DFT results

crystal	symmetry	case	theory	mean atomic volume [A^3/atom]	observed
WSe2	P-6m2	at 1.5 GPa	r2SCAN+rVV10	20.7	WSe2 (P63/mmc) at ambient pressure: volume = 20.15 Å³/atom (diffraction)
In5CN4	I4/m	+2.25% biaxial strain in the (110) plane	GFN1-xTB (tight binding)	14.9	-
Rb₃BiAs₆Se₁₂	P3̄	-	HSE06	32.7	-
In₃GaAl₄SbAs₇	Pm	-	PET-OMat-S (machine-learned potential)	26.5	-
GaAl3P2As2	Amm2	-	BEEF-vdW	22.3	-
Au₄B	R3̄m	-0.8% isotropic strain within the (0001) plane	PBEsol	15.9	-
Cr4NiGaC2	P-6m2	-	PBEsol	10.4	-
Sc₂SbBi	R3̄m	-	HSE06	26.1	-
TiS (titanium monosulfide)	P6̄m2	-	MS-PBEl	14.9	TiS (R-3m): volume = 14.86 Å³/atom (diffraction)
C8H10N2O6	P1	-	rVV10	9.0	volume = 9.63 Å³/atom (293 K, diffraction)
KNaSr₂Cl₆	R3	-	r2SCAN	31.1	-
C₁₂H₁₄N₄O₂	P2₁/c	under an applied pressure of 3 GPa	HSE06+D3	7.7	C12H14N4O2 (P21/c) at ambient pressure: volume = 9.33 Å³/atom (288 K, diffraction)
MgCdZn₂Te₄	P3m1	-	HSE12	31.5	-
YWAs₃	P2₁/m	-	SCAN+rVV10	29.6	-
C₃H₁₂BN (trimethylamine borane)	R3m	under an applied pressure of 3 GPa	SCAN+rVV10	6.4	-
ZrTaRu₂	P4/mmm	+1.2% strain applied along the [100] axis	SCAN+rVV10	16.4	-